{"formula": "HgZn5Se6", "sg": "P3m1", "case": "on the lattice of HgZn5S6", "xc": "PBE0", "calculated electronic band gap [eV]": 2.42}
{"formula": "VRuCuAu", "sg": "Pmmm, orthorhombic", "xc": "PET-OMat-S (machine-learned potential)", "G_Hill [GPa]": 85.31, "modulus of elasticity (Hill average) [GPa]": 222.4, "νH": 0.303, "longitudinal acoustic velocity (polycrystalline average) [km/s]": 4.990, "polycrystalline transverse sound velocity [km/s]": 2.651, "Debye temperature (elastic) [K]": 365.0}
{"formula": "NbTi5C6", "sg": "P-3m1, trigonal", "xc": "PET-MAD-S 1.6 (machine-learned potential)", "enthalpy of formation [eV/atom]": -1.00}
{"formula": "B2PSb", "sg": "R3m, rhombohedral", "xc": "HSE06 hybrid DFT", "calculated minimum vertical band gap [eV]": 2.256}
{"formula": "CaPd2AsP3", "sg": "Imm2", "case": "-1.2% biaxial strain in the (001) plane", "xc": "BEEF-vdW", "cell volume per atom [A^3/atom]": 20.3}
{"formula": "Hf2ZrSeTe5", "sg": "P3m1", "xc": "rVV10", "c33 [GPa]": 41.03, "c44 [GPa]": 13.50, "νH": 0.231}
{"formula": "Zr2CrFe3", "sg": "R-3m, rhombohedral", "xc": "SevenNet-0 (machine-learned potential)", "remark": "not the ground state", "c44 [GPa]": 40.45, "ω_max(Γ) of the simulation cell [1/cm]": 300.8, "νH": 0.351, "longitudinal acoustic velocity (polycrystalline average) [km/s]": 5.064, "polycrystalline transverse sound velocity [km/s]": 2.429, "Debye temperature (elastic) [K]": 332.6}
{"formula": "Ba4As", "sg": "Pm-3m", "xc": "HSE06 hybrid DFT", "enthalpy of formation [eV/atom]": -0.55}
{"formula": "ordered FrZn0.5Cd0.5I3", "sg": "P-3m1, trigonal", "xc": "GGA-PBEsol", "lowest Γ-point phonon frequency excluding acoustic modes (imaginary reported as negative) [1/cm]": 20.10, "mean high-frequency relative permittivity": 4.407, "mean long-wavelength refractive index": 2.099, "Δn (ne − no)": 0.052}
{"formula": "ordered Ba0.5Sr0.5S0.25Se0.75", "sg": "Pmmm, orthorhombic", "xc": "PET-MAD-S 1.6 (machine-learned potential)", "bulk modulus K [GPa]": 43}
{"formula": "WPd3", "sg": "I4/mmm, tetragonal", "case": "+2% uniaxial strain along [110]", "xc": "HSE06 hybrid DFT", "cell volume per atom [A^3/atom]": 14.7}
{"formula": "copper chromium diselenide", "sg": "R3m, rhombohedral", "case": "at 10 GPa", "xc": "GGA-PBEsol", "lowest Γ-point phonon frequency excluding acoustic modes (imaginary reported as negative) [1/cm]": 95.99}
{"formula": "corundum-type dititanium trioxide", "xc": "GGA-PBEsol", "cell volume per atom [A^3/atom]": 10.2, "experimental value": "volume = 10.53 Å³/atom (diffraction)"}
{"formula": "ordered Sn0.1Si0.9", "sg": "I-4, tetragonal", "xc": "MS1", "cell volume per atom [A^3/atom]": 21.4}
{"formula": "In2Al4Se3S3", "sg": "Cm, monoclinic", "xc": "PET-OMat-S+D3(BJ) (machine-learned potential)", "cell volume per atom [A^3/atom]": 24.8}
{"formula": "NiZrF6", "sg": "Fm-3m", "case": "-0.75% biaxial strain in the (001) plane", "xc": "GGA-PBEsol", "cell volume per atom [A^3/atom]": 15.6}
{"formula": "ScZn2BiO6", "sg": "R3", "xc": "r2SCAN meta-GGA", "enthalpy of formation [eV/atom]": -1.92}
{"formula": "Al3P2As", "sg": "Pmn21, orthorhombic", "case": "on the lattice of Ga3P2As", "xc": "MS-B86bl", "calculated minimum vertical band gap [eV]": 1.560}
{"formula": "Ca2HgF6", "sg": "Immm, orthorhombic", "case": "+1.2% biaxial strain in the (001) plane", "xc": "GGA-PBEsol", "remark": "without LO-TO splitting", "highest phonon wavenumber at q = 0 (without LO–TO splitting) [1/cm]": 361}
{"formula": "CdAl2", "sg": "Fm-3m, cubic", "xc": "vdW-DF", "enthalpy of formation [eV/atom]": 0.20}
{"formula": "ordered Cs0.4Li0.6H", "sg": "C2/m, monoclinic", "xc": "optB88-vdW", "remark": "doubtful: it includes the strain energy of another functional's geometry", "enthalpy of formation [eV/atom]": -0.38}
{"formula": "NaMgBO3", "sg": "P-1, triclinic", "xc": "mTASK", "calculated electronic band gap [eV]": 7.61}
{"formula": "CdTiBr6", "sg": "R-3, rhombohedral", "xc": "r2SCAN meta-GGA", "remark": "without LO-TO splitting", "highest phonon wavenumber at q = 0 (without LO–TO splitting) [1/cm]": 228}
{"formula": "ordered Mg0.2Hg0.6Zn0.2Te", "sg": "R3m, rhombohedral", "case": "+2.4% uniaxial strain along [11-20]", "xc": "GGA-PBEsol", "cell volume per atom [A^3/atom]": 33.2}
{"formula": "HfSnS2Se2", "sg": "P-1, triclinic", "xc": "r2SCAN+D3(BJ)", "cell volume per atom [A^3/atom]": 24.6}
{"formula": "VNbO5", "sg": "P4/nmm, tetragonal", "xc": "r2SCAN+D3(BJ)", "cell volume per atom [A^3/atom]": 13.3}
{"formula": "ordered In0.8Ga0.2P0.4Sb0.6", "sg": "R3m, rhombohedral", "xc": "BEEF-vdW", "lowest Γ-point phonon frequency excluding acoustic modes (imaginary reported as negative) [1/cm]": 24.40}
{"formula": "SrPdO3", "sg": "P6322", "xc": "GGA-PBEsol", "static εr": 10.8}
{"formula": "RbInO2", "sg": "R-3m, rhombohedral", "xc": "MACE-MPA-0 (machine-learned potential)", "enthalpy of formation [eV/atom]": -1.63}
{"formula": "HfSnPtSe6", "sg": "Cm, monoclinic", "xc": "MACE-MPA-0+D3(BJ) (machine-learned potential)", "cell volume per atom [A^3/atom]": 23.7}
{"formula": "Ni6Ga4MgAl", "sg": "I4/mmm, tetragonal", "xc": "PBEsol+DMFT", "largest local d moment surviving at long times in the paramagnet [Bohr magnetons]": 0.057, "maximum short-time (τ = 0) d-shell moment [Bohr magnetons]": 0.959, "ratio of the quasiparticle effective mass to the band mass": 1.216}
{"formula": "RuPd2NiGe2", "sg": "P-4m2, tetragonal", "xc": "GGA-PBEsol", "c33 [GPa]": 302.8, "c44 [GPa]": 36.98, "free-carrier plasma energy averaged over all directions [eV]": 3.773, "bare in-plane plasma frequency ωp,ab [eV]": 4.091, "ħω_p,c [eV]": 3.037, "⟨ρλ⟩ (orientational average) [10⁻¹⁶ Ω m²]": 11.46}